Computed values

Within HSE06, EuCl₂ (010) (space group Pnma) (4.4 Å film) is found to have an ionization potential of 5.5 eV.
L12 AuCu₃ (space group Pm3̄m) was studied in PBEsol, where its cell volume per atom equals 13 Å3/atom. Experiment gives it a volume of 13.08 Å³/atom (diffraction).
Within PBEsol+D3, a film, in (001) orientation, of LiCaAs (about 8 Å thick, with Ba for the outermost Ca) is found to have an ionization potential of 1.9 eV.
Y₄Ru₂Ag (space group R3̄m) was studied in PBEsol, where its near-Fermi-level density of states (DOS, window half-width ≈ 0.2 eV) equals 0.477 states/eV per atom.
Within r2SCAN+D3(BJ), Li4Ba2SrCaBi4 (space group C2/m) (remark: doubtful) is found to have an electron effective mass m* of 0.36 m_e.
Within BLYP+D3, LiCl₂ (100) (space group P1̄) (14.0 Å film) is found to have a calculated direct gap E_g,dir of 2.643 eV.
NaLiB₂C₂ (space group Pmm2) was studied in r²SCAN, where its Voigt–Reuss–Hill shear modulus equals 111.5 GPa, its Young's modulus E in the Hill approximation equals 267.9 GPa, its energy of mixing ΔE_mix (reference states: NaBC and LiBC, both in space group P6̄m2) equals 36.25 meV/atom, its Poisson's ratio (Hill) equals 0.202, its speed of sound (longitudinal, polycrystalline) equals 11.14 km s⁻¹ and its isotropic aggregate V_S equals 6.809 km s⁻¹.
Within PET-OMat-S (machine-learned potential), In substituting for Si in Co2HfSi2 (space group I4/mmm) (1 in 10) is found to have a substitutional energy of 3.1 eV.